DFT-PBEsol run on AlBNAs (Pmm2, orthorhombic), in the AlBNP lattice finished: density of states within about 0.2 eV of the Fermi level = 0.173 states/eV per atom, mean Fermi velocity = 8.616 10⁵ m/s
vdW-DF-cx run on niobium tetrafluoride (I4/mmm, tetragonal), uniaxial strain ∥ [100]: -1% finished: density of states within about 0.2 eV of the Fermi level = 0.699 states/eV per atom, energy relative to the unstrained cell = 1.251 meV/atom, uniaxial stress, positive in tension = -2.955 GPa
DFT-r2SCAN run on Sc2NiAl (P4/mmm, tetragonal), in the Sc2NiIn lattice finished: density of states within about 0.2 eV of the Fermi level = 0.588 states/eV per atom
r2SCAN+SOC run on TiNb5C3 (R3) finished: density of states within about 0.2 eV of the Fermi level = 0.563 states/eV per atom
MN15-L run on La2Sc3P4As (Imm2, orthorhombic), (010) biaxial strain, ε = +2.4% finished: density of states within about 0.2 eV of the Fermi level = 0.069 states/eV per atom
DFT-PBEsol run on Hf2TiN (Cmmm) finished: density of states within about 0.2 eV of the Fermi level = 0.602 states/eV per atom, mean Fermi velocity = 3.248 10⁵ m/s, Drude plasma energy (mean over directions) = 3.566 eV, resistivity times mean free path, ρλ (mean over directions) = 14.95 10⁻¹⁶ Ω m²
DFT-HSE06 run on orthorhombic platinum silicide (Pnma, orthorhombic), +3% (100) biaxial strain, out-of-plane dimension fixed finished: density of states within about 0.2 eV of the Fermi level = 0.186 states/eV per atom, energy relative to the unstrained cell = 34.98 meV/atom, mean in-plane stress, positive in tension = 11.57 GPa
r2SCAN+D3(BJ)+SOC run on SrAl (Pm-3m) (remark: doubtful) finished: density of states within about 0.2 eV of the Fermi level = 0.564 states/eV per atom, mean Fermi velocity = 7.283 10⁵ m/s
r2SCAN+SOC run on ScPb (Cmcm, orthorhombic) finished: density of states within about 0.2 eV of the Fermi level = 0.571 states/eV per atom, mean Fermi velocity = 4.339 10⁵ m/s
DFT (LDA) run on B2 LiPd, (111) biaxial strain, ε = +1% finished: density of states within about 0.2 eV of the Fermi level = 0.350 states/eV per atom, mean Fermi velocity = 7.745 10⁵ m/s, energy relative to the unstrained cell = 1.202 meV/atom, mean in-plane stress, positive in tension = 1.807 GPa
DFT-HSE06 run on Y3Au2In (P4/mmm, tetragonal), +2% (100) biaxial strain, out-of-plane dimension fixed finished: density of states within about 0.2 eV of the Fermi level = 0.461 states/eV per atom, energy relative to the unstrained cell = 10.86 meV/atom, mean in-plane stress, positive in tension = 3.421 GPa
TPSS run on Ga4N3As (Pmm2) finished: density of states within about 0.2 eV of the Fermi level = 0.076 states/eV per atom
DFT-r2SCAN run on Ta2W2Mo (I4mm, tetragonal), uniaxial strain ∥ [100]: +2% finished: density of states within about 0.2 eV of the Fermi level = 0.497 states/eV per atom, energy relative to the unstrained cell = 6.654 meV/atom, uniaxial stress, positive in tension = 6.371 GPa
vdW-DF3-opt2 run on 1T-titanium diselenide (P-3m1, trigonal), uniaxial strain ∥ [11-20]: +3.6% finished: density of states within about 0.2 eV of the Fermi level = 0.310 states/eV per atom, mean Fermi velocity = 3.272 10⁵ m/s, energy relative to the unstrained cell = 8.871 meV/atom, uniaxial stress, positive in tension = 3.613 GPa
DFT-PBEsol run on TiMoSi2C4 (P3m1, trigonal), under an applied pressure of 16 GPa finished: density of states within about 0.2 eV of the Fermi level = 0.266 states/eV per atom
SCAN+rVV10 run on ordered W0.5Mo0.5 (P42/mmc, tetragonal) finished: density of states within about 0.2 eV of the Fermi level = 0.410 states/eV per atom
rev-vdW-DF2 run on WNi3Zn2 (P4/mmm, tetragonal) finished: density of states within about 0.2 eV of the Fermi level = 0.535 states/eV per atom
DFT-HSE06 run on Sc2Ni2Ge (Immm, orthorhombic), +3% (010) biaxial strain, out-of-plane dimension fixed finished: density of states within about 0.2 eV of the Fermi level = 0.447 states/eV per atom, energy relative to the unstrained cell = 23.60 meV/atom, mean in-plane stress, positive in tension = 7.543 GPa
DFT-PBEsol run on β-tin (I41/amd, tetragonal) finished: density of states within about 0.2 eV of the Fermi level = 0.468 states/eV per atom, mean Fermi velocity = 12.80 10⁵ m/s
DFT-PBEsol run on FePt4 (I4/m, tetragonal) finished: density of states within about 0.2 eV of the Fermi level = 1.293 states/eV per atom, spin polarisation near the Fermi level = -12.45 %, shear modulus (Hill average) = 86.70 GPa, Young's modulus (Hill average) = 234.1 GPa, elastic constant C11 = 360.2 GPa, elastic constant C12 = 196.3 GPa
DFT-r2SCAN run on PdSnSb2 (Cmmm, orthorhombic) finished: density of states within about 0.2 eV of the Fermi level = 0.536 states/eV per atom, mean Fermi velocity = 7.513 10⁵ m/s
DFT-PBEsol run on AlB2-type chromium diboride finished: density of states within about 0.2 eV of the Fermi level = 0.862 states/eV per atom, mean Fermi velocity = 2.708 10⁵ m/s, spin polarisation near the Fermi level = 56.25 %, largest spin moment on one atom = 0.544 μB; vs measured: ordered moment 0.5 μB (hexagonal C32 (AlB2-type), single crystal, for Cr, neutron scattering)
DFT-HSE06 run on YZrCu2Al2 (P-6m2, hexagonal) finished: density of states within about 0.2 eV of the Fermi level = 0.651 states/eV per atom, shear modulus (Hill average) = 59.30 GPa, Young's modulus (Hill average) = 146.5 GPa, elastic constant C11 = 188.0 GPa, elastic constant C12 = 51.20 GPa, elastic constant C13 = 57.93 GPa
DFT-PBEsol run on Sc4TiO4 (I4/m, tetragonal), in the Sc4TiN4 lattice finished: density of states within about 0.2 eV of the Fermi level = 0.621 states/eV per atom
DFT-HSE06 run on Ru2CuNi (P4mm, tetragonal) finished: density of states within about 0.2 eV of the Fermi level = 0.844 states/eV per atom, mean Fermi velocity = 4.531 10⁵ m/s
DFT (LDA) run on Ti5Mo4Al (P4/mmm, tetragonal) finished: density of states within about 0.2 eV of the Fermi level = 1.343 states/eV per atom
PBEsol+D3(BJ) run on ordered In0.5Al1.5NAs (P3m1, trigonal), strained +1.2% in shear between [1-100] and [11-20] finished: density of states within about 0.2 eV of the Fermi level = 0.075 states/eV per atom
DFT-r2SCAN run on NbCoSi (P-62m, hexagonal) (remark: doubtful: the average over energy may be far from the value at the Fermi level itself, and can even change the other way) finished: density of states within about 0.2 eV of the Fermi level = 0.768 states/eV per atom
rSCAN run on ScHfIrRh (F-43m) finished: density of states within about 0.2 eV of the Fermi level = 0.602 states/eV per atom, mean Fermi velocity = 5.286 10⁵ m/s
DFT-PBEsol run on YRe2Ga2C (P4/mmm), on the lattice of YMn2Ga2C finished: density of states within about 0.2 eV of the Fermi level = 0.432 states/eV per atom
HSEsol run on Sc2RuNi (P4/mmm, tetragonal) finished: density of states within about 0.2 eV of the Fermi level = 0.253 states/eV per atom, mean Fermi velocity = 5.095 10⁵ m/s
AM05 run on Au2HgSnTeSe3 (Cm) finished: density of states within about 0.2 eV of the Fermi level = 0.112 states/eV per atom